[MEAM (force field)] Cu3Au-type PdCu3, -4.5% biaxial strain parallel to (001): volume = 11.7 Å³/atom [measured: unstrained PdCu3 (Pm-3m): volume 12.56 Å³/atom (diffraction)]
[revTPSS] Ag5CuSn2 (space group Pmm2): density of states within about 0.2 eV of the Fermi level = 0.264 states/eV per atom
[PBE+D3(BJ)] trigonal ordered GaSe0.25S0.75 (space group P3m1, No. 156): hole mass (harmonic mean over directions) = 0.349 m_e
[DFT (LDA)] orthorhombic IrCu2Al3 (space group Cmmm, No. 65), +2.4% biaxial strain parallel to (001): theoretical band gap = 0.00 eV
[DFT (LDA)] tetragonal GeBiSbS4 (space group I-4m2, No. 119): volume = 22.9 Å³/atom
[MACE-MPA-0 (machine-learned potential)] NiSi2 (space group I4/mcm), +1.6% biaxial strain in the (001) plane: energy relative to the unstrained cell = 7.648 meV/atom, mean in-plane stress, positive in tension = 5.988 GPa
[DFT-PBE] orthorhombic Mn7FeNi8 (space group Fmmm, No. 69), under uniaxial strain of -0.5% in the [100] direction: density of states within about 0.4 eV of the Fermi level = 0.810 states/eV per atom, spin polarisation near the Fermi level = -48.71 %, largest spin moment on one atom = 3.459 μB, energy relative to the unstrained cell = 0.034 meV/atom, uniaxial stress, positive in tension = -0.282 GPa
[DFT-PBEsol] TiMoN2 (space group P-6), -1.5% uniaxial strain along [1-100]: density of states within about 0.4 eV of the Fermi level = 0.184 states/eV per atom, energy relative to the unstrained cell = 3.085 meV/atom, uniaxial stress, positive in tension = -6.274 GPa
[DFT-PBE] orthorhombic Ru3Pt (space group Imm2, No. 44), +0.75% biaxial strain parallel to (001): density of states within about 0.2 eV of the Fermi level = 1.170 states/eV per atom, mean Fermi velocity = 3.677 10⁵ m/s, mean in-plane stress, positive in tension = 4.176 GPa
[LAK] tetragonal BaO2, sheared by +3.6% between the [001] and [100] axes: hole mass (harmonic mean over directions) = 2.941 m_e, energy relative to the unstrained cell = 2.137 meV/atom, shear stress = 1.109 GPa
[DFT-PBEsol] tetragonal NbP (space group I4_1md, No. 109), +0.5% biaxial strain parallel to (001): lattice constant a = 3.337 Å, lattice constant c = 11.24 Å, density = 6.571 g/cm³, mean distance to the nearest neighbour = 2.522 Å, shortest distance from Nb to its first shell of neighbours = 2.522 Å, longest distance from Nb to its first shell of neighbours = 2.532 Å [measured: unstrained NbP (tetragonal, I41md): density 6.5 g/cm³ (298 K); unstrained NbP (β, NbAs type, I41md): a = 3.334, c = 11.378 Å]
[DFT-PBEsol] KInS2 (space group R-3m), +1.5% biaxial strain in the (0001) plane: strain normal to the (0001) plane = -1.037 %